Calculated properties

V2MoS6 (space group P4_2/mnm) / r²SCAN / volume: 18 Å^3/atom
ScInN2 (space group R-3m), uniaxial strain ε = +1.5% along [0001] / PBE / lowest ω_opt(Γ) (< 0 if imaginary): 117.2 cm-1 / mean electronic dielectric constant ε∞: 9.335
Pb2SSe (space group P4/mmm), uniaxial strain ε = -1% along [001] / PBEsol (remark: doubtful: the gap is so narrow that the bands may be crossed or inverted) / calculated minimum vertical band gap: 0.047 eV; vs expt.: unstrained PbS0.5Se0.5 (alloy, Fm-3m): band gap = 0.33 eV (300 K)
CdSnZn2O4 (space group Imm2) / PBEsol / hole effective mass mh* harmonically averaged over directions: 0.390 mₑ
AgAlTe2 (space group R-3m) / SevenNet-l3i5 (machine-learned potential) / volume: 25 Å^3/atom; vs expt.: AgAlTe2 (I-42d): volume = 29.31 Å³/atom (diffraction)
MgCdZn2S4 (space group P3m1), -3% uniaxial strain along [0001] / PBEsol / volume: 21 Å^3/atom
L12 La3In (space group Pm-3m) / PBE / unit cell dimension a: 5.077 angstrom / crystal density: 6.743 g/cm³ / avg. NN distance rNN: 3.590 angstrom / shortest center-to-vertex distance in the La coordination polyhedron: 3.590 angstrom / distance from La to its farthest first-shell neighbor: 3.590 angstrom; vs expt.: a = 5.07 Å (L1_2)
Li7TaO6 (space group R3) / PBEsol (remark: doubtful: the differences between the cells may be largely numerical noise or rounding) / hole effective mass mh* harmonically averaged over directions: 1.157 mₑ